Ga3AlP4 (No. 160); DFT-HSE06; calculated band gap E_g: 2.26 eV
BSb (F-43m); DFT (LDA); hole eff. mass (directional harmonic avg.): 0.209 m₀
c-boron monophosphide; DFT-PBEsol; volume: 11.6 Å³ per atom [experiment: volume = 11.77 Å³/atom (diffraction)]
Ga4AsN3 (No. 215); DFT-PBEsol; bulk modulus B_0: 136 GPa
Na8S3O (No. 221); DFT-PBE; calculated band gap E_g: 2.03 eV
rutile germanium(IV) oxide (No. 136), at 8 GPa; DFT-PBEsol; calculated band gap E_g: 1.96 eV [experiment: GeO2 (rutile, P42/mnm) at ambient pressure: band gap = 4.6 eV]
infinite-layer CaCuO2, at 20 GPa; DFT-PBEsol; cell length a: 3.718 Å; c: 2.930 Å; theoretical density: 5.560 g/cc; average nearest-neighbour interatomic distance: 1.986 Å; minimum first-shell distance around Ca: 2.367 Å; maximum first-shell bond length around calcium: 2.367 Å [experiment: CaCuO2 (tetragonal, P4/mmm) at ambient pressure: a = 3.85, c = 3.16 Å]
θ-Al2Cu, at 6 GPa; DFT-PBEsol; volume: 13.8 Å³ per atom [experiment: Al2Cu (I4/mcm) at ambient pressure: volume = 14.96 Å³/atom (diffraction)]
AlCu3 (No. 47), constrained to the NiCu3 lattice; DFT-PBEsol (remark: doubtful); mean carrier speed at the Fermi energy: 9.722 10⁵ m/s
zinc-blende ZnSe (F-43m); revPBE; calculated band gap E_g: 1.47 eV [experiment: band gap = 2.7 eV (p-type)]
Nb (Im-3m), at 1.5 GPa; GFN1-xTB (tight binding); volume: 18.8 Å³ per atom [experiment: Nb (Im-3m) at ambient pressure: volume = 18.07 Å³/atom (diffraction)]
HfZrCO (No. 156); SevenNet-l3i5 (machine-learned potential); volume: 12.8 Å³ per atom